DFT results

formula & symmetry & case & experiment & functional & computed band gap [eV] \\
\hline
ordered Cd$_{0.5}$Zn$_{0.5}$Te & R3m & +2% biaxial strain in the (0001) plane & - & PBE+rVV10L & 0.57 \\
Ba$_3$In$_2$O$_6$ & I4/mmm & +2.4% uniaxial strain along [001] & unstrained Ba3In2O6 (tetragonal, I4/mmm): band gap 2.8 eV (powder) & PBE & 1.05 \\